Calculated properties

## monoclinic WO4B (C2/m, No. 12)
r2SCAN+U results
remark: the magnetic order is undecided
largest atomic moment: 0.37 μB
magnetisation: 0.16 T
lead of parallel spins over the best other order: 1 meV per magnetic atom

## rhombohedral yttrium germanide Y2Ge (R-3, No. 148)
r²SCAN results
remark: the magnetic order is undecided
largest atomic moment: 0.15 μB
magnetisation: 0.01 T
size of the spin polarisation at Fermi level: 8 %
lead of parallel spins over the best other order: -1 meV per magnetic atom

## monoclinic intermetallic LiMn2Pd3 (C2/m, No. 12)
r²SCAN results
largest atomic moment: 4.16 μB
magnetisation: 0.63 T
size of the spin polarisation at Fermi level: 17 %
lead of parallel spins over the best other order: -62 meV per magnetic atom

## monoclinic intermetallic Ta3Ni2Ga (C2/m, No. 12)
r²SCAN results
remark: the magnetic order is undecided
largest atomic moment: 0.29 μB
magnetisation: 0.05 T
size of the spin polarisation at Fermi level: 5 %
lead of parallel spins over the best other order: 0.0 meV per magnetic atom

## monoclinic Ru2O6S (P21, No. 4)
r2SCAN+rVV10 results
largest atomic moment: 0.75 μB
magnetisation: 0.00 T
size of the spin polarisation at Fermi level: 0.00 %

## rhombohedral V2Hf2Fe3LiO12 (R3, No. 146)
r2SCAN+U results
largest atomic moment: 3.95 μB
magnetisation: 0.59 T

## triclinic intermetallic Ni2Au (P-1, No. 2)
r²SCAN results
remark: the magnetic order is undecided
largest atomic moment: 0.91 μB
magnetisation: 0.45 T
size of the spin polarisation at Fermi level: 53 %
lead of parallel spins over the best other order: 0.0 meV per magnetic atom

## hexagonal intermetallic Nb2Mn3Be (P63/mmc, No. 194)
r²SCAN results
largest atomic moment: 2.64 μB
magnetisation: 0.00 T
size of the spin polarisation at Fermi level: 0.00 %
lead of parallel spins over the best other order: -179 meV per magnetic atom

## triclinic palladium ruthenium oxide PdRu2O4 (P-1, No. 2)
r²SCAN results
largest atomic moment: 0.22 μB
magnetisation: 0.00 T
size of the spin polarisation at Fermi level: 0.00 %
lead of parallel spins over the best other order: -6 meV per magnetic atom

## BaFe2GeSe6 (P4/mbm)
r²SCAN results
largest atomic moment: 3.36 μB
magnetisation: 0.00 T
lead of parallel spins over the best other order: -374 meV per magnetic atom

## NiMoCl6 (R-3)
r2SCAN+U+rVV10 results
largest atomic moment: 1.65 μB
magnetisation: 0.00 T
lead of parallel spins over the best other order: -62 meV per magnetic atom

## cubic intermetallic HfFe11Co4Be32 (F-43m, No. 216)
r²SCAN results
largest atomic moment: 2.75 μB
magnetisation: 0.87 T
size of the spin polarisation at Fermi level: 14 %
lead of parallel spins over the best other order: 45 meV per magnetic atom

## trigonal calcium zirconium carbide CaZr5C3 (P-3, No. 147)
r²SCAN results
remark: the magnetic order is undecided
largest atomic moment: 0.09 μB
magnetisation: 0.01 T
size of the spin polarisation at Fermi level: 16 %

## SnVO2 (P1)
r2SCAN+U+rVV10 results
largest atomic moment: 1.50 μB
magnetisation: 0.05 T
size of the spin polarisation at Fermi level: 1 %
lead of parallel spins over the best other order: -10 meV per magnetic atom

## triclinic GaFe3O4F4 (P1, No. 1)
r2SCAN+U results
largest atomic moment: 3.89 μB
magnetisation: 0.00 T
lead of parallel spins over the best other order: -159 meV per magnetic atom

## tetragonal intermetallic Co2PdBi (P4/nmm, No. 129)
r2SCAN+rVV10 results
remark: the magnetic order is undecided
largest atomic moment: 2.16 μB
magnetisation: 0.00 T
size of the spin polarisation at Fermi level: 0.00 %
lead of parallel spins over the best other order: 0.0 meV per magnetic atom

## Sc2VN3 (C2/m)
r²SCAN results
largest atomic moment: 1.20 μB
magnetisation: 0.00 T
size of the spin polarisation at Fermi level: 0.00 %
lead of parallel spins over the best other order: -96 meV per magnetic atom

## monoclinic strontium cobalt molybdenum nitride SrCoMoN3 (P21, No. 4)
r²SCAN results
largest atomic moment: 1.83 μB
magnetisation: 0.28 T
size of the spin polarisation at Fermi level: 100 %
lead of parallel spins over the best other order: 7 meV per magnetic atom

## monoclinic cobalt gallium niobium oxide CoGaNbO6 (P2/c, No. 13)
r2SCAN+U results
largest atomic moment: 1.05 μB
magnetisation: 0.00 T
lead of parallel spins over the best other order: -18 meV per magnetic atom

## L12 Fe3Ge
r²SCAN results
largest atomic moment: 2.73 μB
magnetisation: 1.85 T
size of the spin polarisation at Fermi level: 19 %
lead of parallel spins over the best other order: 157 meV per magnetic atom
lab value: ordered moment = 2.2 μB (for Fe, magnetization and Mossbauer spectroscopy), saturation moment per atom = 1.65 μB (cubic L1_2 (ε1), 0 K)

## orthorhombic intermetallic Mn2Pd (Cmcm, No. 63)
r²SCAN results
largest atomic moment: 3.97 μB
magnetisation: 0.00 T
size of the spin polarisation at Fermi level: 0.00 %
lead of parallel spins over the best other order: -235 meV per magnetic atom

## orthorhombic yttrium boride Y7B3 (Pmma, No. 51)
r²SCAN results
remark: the magnetic order is undecided
largest atomic moment: 0.46 μB
magnetisation: 0.18 T
size of the spin polarisation at Fermi level: 2 %
lead of parallel spins over the best other order: 0.0 meV per magnetic atom

## Mn3CoP3 (P4/nmm)
r2SCAN+rVV10 results
largest atomic moment: 3.50 μB
magnetisation: 0.00 T
size of the spin polarisation at Fermi level: 0.00 %
lead of parallel spins over the best other order: -88 meV per magnetic atom

## orthorhombic strontium indium ruthenium oxide SrInRuO5 (P212121, No. 19)
r²SCAN results
largest atomic moment: 1.42 μB
magnetisation: 0.00 T
lead of parallel spins over the best other order: -40.4 meV per magnetic atom

## orthorhombic intermetallic VPd2Cu (Pmmm, No. 47)
r²SCAN results
largest atomic moment: 1.70 μB
magnetisation: 0.00 T
size of the spin polarisation at Fermi level: 0.00 %
lead of parallel spins over the best other order: -77 meV per magnetic atom

## tetragonal Mn2Bi2O3S2 (I4/mmm, No. 139)
r2SCAN+rVV10 results
largest atomic moment: 3.77 μB
magnetisation: 0.00 T
lead of parallel spins over the best other order: -246 meV per magnetic atom

## orthorhombic lithium nickel rhodium oxide LiNiRhO4 (Imma, No. 74)
r2SCAN+U results
largest atomic moment: 1.24 μB
magnetisation: 0.00 T
size of the spin polarisation at Fermi level: 100 %

## orthorhombic LCO (Pna21, No. 33)
r2SCAN+U results
largest atomic moment: 2.76 μB
magnetisation: 0.00 T
lead of parallel spins over the best other order: -147 meV per magnetic atom

## NbMoO4 (Cmmm)
r2SCAN+U results
largest atomic moment: 1.70 μB
magnetisation: 0.00 T
lead of parallel spins over the best other order: -69 meV per magnetic atom

## monoclinic CrAlScFeTe6 (Cm, No. 8)
r2SCAN+rVV10 results
largest atomic moment: 3.42 μB
lead of parallel spins over the best other order: -140 meV per magnetic atom

## rhombohedral iron cobalt aluminum germanide Fe2Co4AlGe (R-3m, No. 166)
r²SCAN results
largest atomic moment: 3.03 μB
magnetisation: 1.40 T
size of the spin polarisation at Fermi level: 100 %
lead of parallel spins over the best other order: 182 meV per magnetic atom

## V2O(PO4) (C2/c)
PBE0 results
largest atomic moment: 2.19 μB
magnetisation: 0.13 T
lead of parallel spins over the best other order: -34 meV per magnetic atom
lab value: ordered moment = 1.2 μB (single crystal, for V, 4 K, single-crystal neutron diffraction); VP0.5O2.5 (alloy, C2/c): saturation moment per atom = 0.0775 μB (2 K, magnetisation)